{"formula": "SnGeS2", "sg": "Cm", "case": "(010) surface, 3.9 Å film", "xc": "HSE06@PBE", "VBM depth below vacuum [eV]": 5.34}
{"formula": "ZrGeO4", "sg": "C2/m", "case": "(100) surface, 5.6 Å film", "xc": "DFT-r2SCAN", "VBM depth below vacuum [eV]": 6.76}
{"formula": "hexagonal InS", "sg": "P6₃/mmc", "case": "two-dimensional crystal, 2-layer slab", "xc": "PBE+D3(BJ)", "VBM depth below vacuum [eV]": 6.12}
{"formula": "rutile (TiO₂)", "case": "(110) surface plane, 13.0 Å thick", "xc": "DFT-PBEsol", "VBM depth below vacuum [eV]": 7.41, "experiment": "ionisation energy 8.2 eV ((110) face)"}
{"formula": "monoclinic NaOH(010) surface", "sg": "P2₁/m", "case": "5.1 Å thick", "xc": "DFT-PBEsol", "VBM depth below vacuum [eV]": 4.23}
{"formula": "trigonal BaZrS₃(112̄0) surface", "sg": "P3m1", "case": "8.9 Å thick", "xc": "DFT-PBEsol", "VBM depth below vacuum [eV]": 4.39}
{"formula": "tetragonal LiInO₂(100) surface", "case": "10.8 Å thick", "xc": "HSE06@PBE", "VBM depth below vacuum [eV]": 6.60}
{"formula": "trigonal GaAlNAs(112̄0) surface", "sg": "P3m1", "case": "7.1 Å thick", "xc": "RPBE", "VBM depth below vacuum [eV]": 4.89}
{"formula": "stishovite (SiO₂)", "sg": "P4₂/mnm", "case": "(100) surface plane, 6.3 Å thick", "xc": "DFT-PBEsol", "VBM depth below vacuum [eV]": 8.74, "experiment": "SiO2 (amorphous): ionisation energy 9.4 eV"}
{"formula": "monoclinic ordered Sn₀.₅Ge₀.₅SSe", "sg": "Pm", "case": "two-dimensional crystal, 2-layer slab", "xc": "r2SCAN+rVV10", "remark": "doubtful", "VBM depth below vacuum [eV]": 5.96}
{"formula": "wurtzite MgTe", "sg": "P63mc", "case": "(10-10) surface, 4.0 Å film", "xc": "DFT (LDA)", "VBM depth below vacuum [eV]": 6.09}
{"formula": "orthorhombic Ga₃PAs₂(100) surface", "sg": "Imm2", "case": "5.9 Å thick", "xc": "HSE03", "VBM depth below vacuum [eV]": 5.42}
{"formula": "orthorhombic Ta₂O₅(010) surface", "sg": "Cmmm", "case": "19.5 Å thick", "xc": "PW91", "VBM depth below vacuum [eV]": 5.65}
{"formula": "chalcopyrite CuInSe₂(110) surface", "case": "4.1 Å thick", "xc": "DFT-PBEsol", "VBM depth below vacuum [eV]": 5.31, "experiment": "CuInSe2 (I-42d): ionisation energy 5.65 eV (single crystal, (011) face, photoelectron spectroscopy)"}
{"formula": "tetragonal Ga₃As₂Sb(100) surface", "sg": "I4̄m2", "case": "4.1 Å thick", "xc": "r2SCAN+D3(BJ)", "VBM depth below vacuum [eV]": 5.02}
{"formula": "orthorhombic PbCdSe₂(100) surface", "sg": "Pmn2₁", "case": "6.1 Å thick", "xc": "DFT-PBE", "VBM depth below vacuum [eV]": 4.89}
{"formula": "orthorhombic GaAl₂PAs₂(010) surface", "sg": "Imm2", "case": "18.0 Å thick", "xc": "DFT-PBE", "VBM depth below vacuum [eV]": 5.25}
{"formula": "monoclinic AlPO₄(001) surface", "sg": "P2₁", "case": "9.0 Å thick", "xc": "DFT-PBE", "VBM depth below vacuum [eV]": 7.83}
{"formula": "monoclinic Ge₂Sb₂Te₅(010) surface", "sg": "Cm", "case": "12.0 Å thick", "xc": "DFT-PBEsol", "VBM depth below vacuum [eV]": 4.49}
{"formula": "trigonal ordered Sn₀.₂₅Si₀.₂₅Ge₀.₅(112̄0) surface", "sg": "P3m1", "case": "8.2 Å layer with hydrogen surface passivation", "xc": "DFT-PBEsol", "VBM depth below vacuum [eV]": 4.69}
{"formula": "rock-salt SrS", "sg": "Fm-3m", "case": "(001) surface, 9.0 Å film", "xc": "DFT-PBEsol", "VBM depth below vacuum [eV]": 4.54}
{"formula": "Ga2SeS", "sg": "P3m1", "case": "sheet, 2 layers", "xc": "HSE06@PBE", "remark": "doubtful", "VBM depth below vacuum [eV]": 5.88}
{"formula": "orthorhombic MoSSe", "sg": "Pnma", "case": "two-dimensional crystal, 4-layer slab", "xc": "DFT (LDA)", "VBM depth below vacuum [eV]": 5.35}
{"formula": "rhombohedral GaInO₃(0001) surface", "sg": "R3̄", "case": "18.8 Å thick", "xc": "rSCAN", "VBM depth below vacuum [eV]": 6.56}